Calculated properties

compound & symmetry & system & functional & atomic volume [Å³/atom] & measured \\
\hline
SrLuO₄ & Cm, no. 8 & - & HSE06 & 14.8 & - \\
TiNb₂C₂ & Immm, no. 71 & - & HSEsol+SOC & 12.5 & - \\
rhombohedral Sb2Te3 & R-3m & +1.6% uniaxial strain along [1-100] & LDA & 31.5 & unstrained Sb2Te3 (R-3m): volume = 31.97 Å³/atom (302 K, diffraction) \\
inverse Heusler Mn₂NiGa & F4̄3m, no. 216 & - & r2SCAN-L & 13.1 & - \\